Simulation summary

HSE06@PBE run on Al3 Ga3 In2 N8 in Pm, No. 6, ordered Pm structure with 53% unlike-atom pairs finished: calculated E_g = 2.2 eV
PBE run on Nb3 O8 Ti1 in Cmmm, No. 65, uniaxial [010] strain of -3% finished: calculated E_g = 0.0 eV
LDA (VWN) run on S2 Sn1 Zr1 in R3̄m, No. 166, external pressure of 1 GPa finished: calculated E_g = 0.0 eV
r2SCAN run on WMo2N3 in P63/mmc, -2.4% biaxial strain in the (0001) plane, other dimensions held finished: calculated E_g = 0.0 eV
PW91 run on rutile SnO2 in P42/mnm, +1.5% uniaxial strain along [100], other dimensions held finished: calculated E_g = 0.5 eV [lab value: SnO2 (P42/mnm): band gap = 3.6 eV (n-type)]
PBEsol run on Ba1 H2 in P6₃/mmc, No. 194 (remark: doubtful) finished: calculated E_g = 1.5 eV
HSE06 run on Pb2TiSnO6 in P4mm finished: calculated E_g = 2.9 eV
HSE06@PBE run on Mo1 O9 W2 in Cmmm, No. 65, (001) in-plane biaxial strain of +2%, no out-of-plane cell relaxation finished: calculated E_g = 1.8 eV
LAK run on Mg1 Te3 Zn2 in Imm2, No. 44 finished: calculated E_g = 2.4 eV
HSE06@PBE run on Ge1 Si3 in P4̄m2, No. 115 finished: calculated E_g = 0.9 eV
HSE06@PBE run on anti-K2NiF4-type Sr₄P₂O finished: calculated E_g = 2.1 eV
revPBE run on Co1 Ni1 Pt2 in Cmmm, No. 65 finished: calculated E_g = 0.0 eV
r2SCAN run on Hf2MoCN2 in P3m1, -0.5% biaxial strain in the (0001) plane finished: calculated E_g = 0.0 eV
LDA run on Zr2CN in P4/mmm, +2.25% uniaxial strain along [100], other dimensions held finished: calculated E_g = 0.0 eV
r²SCAN0 run on orthorhombic BaTiO₃ finished: calculated E_g = 4.9 eV [lab value: BaTiO3 (tetragonal, P4mm): band gap = 3.2 eV (approximate)]
HSE06@PBE run on Nb2 O5 in Pmmn, No. 59 finished: calculated E_g = 4.1 eV [lab value: Nb2 O5 (phase not stated): band gap = 3.4 eV (approximate)]
vdW-DF-C09 run on Mo4 Se1 Te7 in Pm, No. 6, (001) biaxial strain, ε = -2.4% finished: calculated E_g = 0.7 eV
r²SCAN0 run on tetragonal Ba₂CoSi₂O₇, magnetic ordering: ferromagnetic finished: calculated E_g = 5.5 eV
LDA run on Co6 Mo1 Ti1 in P6̄m2, No. 187, (0001) in-plane biaxial strain of +2.4%, no out-of-plane cell relaxation finished: calculated E_g = 0.0 eV
HSE06 run on Ge1 S8 Sn3, nanosheet, uniaxial strain of +2% parallel to the shortest primitive vector (remark: doubtful: the step to a band edge, which was taken from another method's bands, may not hold here) finished: calculated E_g = 2.0 eV
HSE06 run on Mo1 Se1 Te1 in P6̄m2, No. 187 finished: calculated E_g = 1.0 eV
revTPSS run on low quartz (SiO₂) finished: calculated E_g = 6.0 eV [lab value: band gap = 9.0 eV (quartz, approximate)]
HSE06 run on Hf1 Se1 Te1, nanosheet finished: calculated E_g = 0.8 eV
PBE run on Fe3Co in Cmmm finished: calculated E_g = 0.0 eV
RPBE run on As2 Ba1 Ni2 in C2/m, No. 12 finished: calculated E_g = 0.0 eV [lab value: band gap = 0 eV (a metal, no gap)]
PBEsol run on Fe1 Ir1 in R3̄m, No. 166, (0001) in-plane biaxial strain of +3%, no out-of-plane cell relaxation finished: calculated E_g = 0.0 eV
WC run on rock-salt HfN, (001) biaxial strain, ε = +1.2% finished: calculated E_g = 0.0 eV [lab value: unstrained HfN (Fm-3m): band gap = 0 eV (a metal, no gap)]
PBEsol run on Li1 N3 Si2 in Cmc2₁, No. 36 finished: calculated E_g = 5.0 eV [lab value: optical gap = 6.4 eV (the energy of exciton creation, at an unstated temperature, by diffuse reflectance)]
LDA run on GaAl5Sb6 in Cm finished: calculated E_g = 0.7 eV
WC run on NaGeI3 in Pm-3m finished: calculated E_g = 0.3 eV
GW (G0W0@PBE) run on NbCoSn in F-43m, +1.5% biaxial strain in the (001) plane finished: calculated E_g = 0.8 eV
LDA run on BiSb3Se6, sheet finished: calculated E_g = 0.5 eV